First-principles data

Mn2BaAs2 (space group I4/mmm)
functional: DFT (PBEsol)
density of states within about 0.2 eV of the Fermi level: 0.215 states/eV per atom
largest spin moment on one atom: 3.203 μB
measured: ordered moment = 3.9 μB (ThCr2Si2 type, for Mn)

SnVSe2S2 (space group P3m1)
functional: DFT (LDA)
density of states within about 0.2 eV of the Fermi level: 0.397 states/eV per atom
spin polarisation near the Fermi level: 66.22 %
largest spin moment on one atom: 1.020 μB

TaNb2N3 (space group I4/mmm)
functional: DFT (PBEsol)
density of states within about 0.2 eV of the Fermi level: 0.460 states/eV per atom

Co2Ir (space group P-3m1)
functional: RPBE
remark: not the ground state
density of states within about 0.2 eV of the Fermi level: 1.286 states/eV per atom
mean Fermi velocity: 3.222 10⁵ m/s
spin polarisation near the Fermi level: -18.03 %
largest spin moment on one atom: 1.677 μB

NiAg2Ge (space group P3m1), at 5 GPa
functional: DFT (r2SCAN)
remark: doubtful: the k-mesh, or the interpolation on it, may be too coarse
density of states within about 0.2 eV of the Fermi level: 0.316 states/eV per atom
mean Fermi velocity: 6.191 10⁵ m/s

hexagonal close-packed Pt
functional: DFT (PBEsol)
remark: doubtful
density of states within about 0.2 eV of the Fermi level: 1.949 states/eV per atom

Cu2Bi2PNCl2 (space group R3m), at 1.5 GPa
functional: rVV10
density of states within about 0.2 eV of the Fermi level: 0.657 states/eV per atom

BaSi (space group Cmcm), at 1 GPa
functional: DFT (PBE)
density of states within about 0.2 eV of the Fermi level: 0.316 states/eV per atom

1T-PtSe2 (space group P-3m1)
functional: rSCAN
density of states within about 0.2 eV of the Fermi level: 0.165 states/eV per atom
mean Fermi velocity: 3.417 10⁵ m/s

B1 CeSb
functional: TPSS
remark: doubtful: the cell isn't fully relaxed
density of states within about 0.2 eV of the Fermi level: 3.872 states/eV per atom
mean Fermi velocity: 0.581 10⁵ m/s
spin polarisation near the Fermi level: 92.62 %
largest spin moment on one atom: 0.782 μB
measured: ordered moment = 2.06 μB (NaCl structure, for Ce)

Ga3InN3Sb (space group P3m1), (0001) plane strained biaxially by -2.4%, remaining dimensions unchanged
functional: rVV10
density of states within about 0.2 eV of the Fermi level: 0.128 states/eV per atom
energy relative to the unstrained cell: 17.92 meV/atom
mean in-plane stress, positive in tension: -7.453 GPa

NbHfCN (space group P4/mmm)
functional: rSCAN
density of states within about 0.2 eV of the Fermi level: 0.341 states/eV per atom
mean Fermi velocity: 8.482 10⁵ m/s

MoTiSe2Te2 (space group P-6m2)
functional: LAK
density of states within about 0.2 eV of the Fermi level: 0.393 states/eV per atom

Sn2CuIn (space group P-6m2)
functional: DFT (PBE)
density of states within about 0.2 eV of the Fermi level: 0.475 states/eV per atom

Mo2Ti (space group Fmmm), biaxial ε_∥ = +1.5%, (010) plane
functional: DFT (PBEsol)
density of states within about 0.2 eV of the Fermi level: 1.072 states/eV per atom
mean Fermi velocity: 4.491 10⁵ m/s
energy relative to the unstrained cell: 6.499 meV/atom
mean in-plane stress, positive in tension: 4.698 GPa

Ga2SeTe2 (space group R-3m)
functional: r2SCAN+D3(BJ)
density of states within about 0.2 eV of the Fermi level: 0.313 states/eV per atom

TaHfC2 (space group R-3m)
functional: PW91
density of states within about 0.2 eV of the Fermi level: 0.283 states/eV per atom
mean Fermi velocity: 7.390 10⁵ m/s

ScAlTe2H2 (space group Pmm2), at 4 GPa
functional: DFT (PBEsol)
density of states within about 0.2 eV of the Fermi level: 0.196 states/eV per atom

TaTiGe2Si2 (space group F222), biaxial ε_∥ = -0.8%, (001) plane
functional: DFT (LDA)
density of states within about 0.2 eV of the Fermi level: 0.266 states/eV per atom
energy relative to the unstrained cell: 2.018 meV/atom
mean in-plane stress, positive in tension: -2.834 GPa

fcc Co
functional: WC+SOC
density of states within about 0.2 eV of the Fermi level: 1.198 states/eV per atom
mean Fermi velocity: 3.615 10⁵ m/s
largest spin moment on one atom: 1.715 μB
measured: Co (cubic close-packed (fcc), nanocrystalline, Fm-3m): ordered moment = 1.8 μB (film, 21.6 nm, for Co, 300 K, SQUID magnetometry)

cubic ScN, [110] axis strained by -2.4%, remaining dimensions unchanged
functional: WC
density of states within about 0.2 eV of the Fermi level: 0.032 states/eV per atom

Heusler AlFe2V, -3% uniaxial deformation along [001]
functional: DFT (LDA)
remark: doubtful
density of states within about 0.2 eV of the Fermi level: 0.118 states/eV per atom

PtNi4 (space group R-3m), +1% biaxial strain in the (0001) plane
functional: DFT (PBE)
density of states within about 0.2 eV of the Fermi level: 1.674 states/eV per atom
spin polarisation near the Fermi level: -78.13 %
largest spin moment on one atom: 0.734 μB
mean in-plane stress, positive in tension: 3.950 GPa

CuW (space group Pm-3m)
functional: LAK
density of states within about 0.2 eV of the Fermi level: 0.919 states/eV per atom
mean Fermi velocity: 4.083 10⁵ m/s

TaSiC2 (space group R3m)
functional: DFT (PBE)
density of states within about 0.2 eV of the Fermi level: 0.388 states/eV per atom
mean Fermi velocity: 3.654 10⁵ m/s

ReNbS4 (space group P-6m2)
functional: DFT (PBEsol)
density of states within about 0.2 eV of the Fermi level: 0.730 states/eV per atom

Ru6Ge2Si (space group P-6), -1% biaxial strain in the (0001) plane
functional: PW91
density of states within about 0.2 eV of the Fermi level: 0.833 states/eV per atom
energy relative to the unstrained cell: 3.595 meV/atom
mean in-plane stress, positive in tension: -4.048 GPa

Cd4S2SeTe (space group I-4m2)
functional: DFT (PBE)
remark: doubtful
density of states within about 0.2 eV of the Fermi level: 0.171 states/eV per atom

AuNiSi4 (space group P4/mmm), at 6 GPa
functional: DFT (PBEsol)
remark: doubtful
density of states within about 0.2 eV of the Fermi level: 0.360 states/eV per atom

Nb2PbBaO6 (space group P4/mmm), same cell size and shape as BaPbTi2O6
functional: DFT (r2SCAN)
remark: doubtful
density of states within about 0.2 eV of the Fermi level: 0.261 states/eV per atom

Co3Ti3Ge2Si (space group P-6), [1-100] axis strained by +3.6%, remaining dimensions unchanged
functional: DFT (r2SCAN)
density of states within about 0.2 eV of the Fermi level: 0.759 states/eV per atom
energy relative to the unstrained cell: 14.85 meV/atom
uniaxial stress, positive in tension: 9.646 GPa

Pt2Mn5Re (space group P4/mmm), biaxial ε_∥ = -1.5%, (001) plane
functional: DFT (LDA)
density of states within about 0.2 eV of the Fermi level: 0.755 states/eV per atom
spin polarisation near the Fermi level: -10.17 %
largest spin moment on one atom: 2.735 μB